How well do first-principles methods describe ullmannite-type PdSbSe?

### Density
| source | value | notes |
|---|---|---|
| expt. | 8.09 g/cm³ | milotaite, calculated from X-ray cell |
| LDA | 8.3 g/cm³ | calculated |
| r2SCAN+rVV10 | 7.94 g/cm³ | calculated |
| GGA-PBE | 7.7 g/cm³ | calculated |
| GGA-PBEsol | 8.11 g/cm³ | calculated |
| r²SCAN | 7.82 g/cm³ | calculated |
| optB86b-vdW | 7.85 g/cm³ | calculated |

### Volume
| source | value | notes |
|---|---|---|
| expt. | 21.02 Å³/atom | diffraction |
| expt. | 21.08 Å³/atom | diffraction |
| GGA-PBE | 22.07 Å³/atom | calculated |
| PET-MAD-S 1.6 (machine-learned potential) | 21.84 Å³/atom | calculated |
| GGA-PBEsol | 20.96 Å³/atom | calculated |
| LDA | 20.48 Å³/atom | calculated |
| optB86b-vdW | 21.65 Å³/atom | calculated |
| r2SCAN+rVV10 | 21.41 Å³/atom | calculated |
| r²SCAN | 21.73 Å³/atom | calculated |
| MACE-MPA-0 (machine-learned potential) | 21.79 Å³/atom | calculated |
| PET-OMat-S (machine-learned potential) | 22.07 Å³/atom | calculated |

### Lattice constant a
| source | value | notes |
|---|---|---|
| expt. | 6.323 Å | - |
| expt. | 6.318 Å | single crystal, single-crystal X-ray diffraction |
| GGA-PBEsol | 6.312 Å | calculated |
| r²SCAN | 6.389 Å | calculated |